Simulation summary

[PBEsol] (100) monoclinic In₃Al₂P₅ surface [#5], 4.5 Å thick layer: calculated band gap = 0.78 eV; vs experiment: In3Al2P5 (alloy, P63mc): band gap 2.23 eV (nanostructure, 300 K, photoluminescence)
[HSE06+D3(BJ)] monoclinic Nb₂Mo₂S₃Se₅ [#8], two-dimensional crystal, 1-layer (remark: doubtful): ionization energy = 6.10 eV
[r2SCAN] rhombohedral MoBiF₆ [#148]: lattice constant a = 5.382 Å, lattice constant c = 15.48 Å
[HSE12s] rhombohedral Cr₄BiSe₈ [#166], neutral Se vacancy defect (site 1 of 2), 26-atom supercell: net spin moment of the cell = 24.02 μB, largest spin moment on one atom = 3.312 μB
[LDA] HfSi [Fm-3m]: density of states within about 0.4 eV of the Fermi level = 0.274 states/eV per atom
[mBEEF] MgScAu₂, (110)-oriented film, ~9 Å thick: density of states within about 0.2 eV of the Fermi level = 0.521 states/eV per atom
[r2SCAN] monoclinic Ca₂MgCoRh [#15]: density of states within about 0.4 eV of the Fermi level = 0.581 states/eV per atom, spin polarisation near the Fermi level = -25.78 %, largest spin moment on one atom = 1.671 μB
[PBEsol] (100) orthorhombic Co₃Si surface [#63], 9.3 Å thick layer: density of states within about 0.2 eV of the Fermi level = 1.033 states/eV per atom, spin polarisation near the Fermi level = -45.90 %, largest spin moment on one atom = 1.485 μB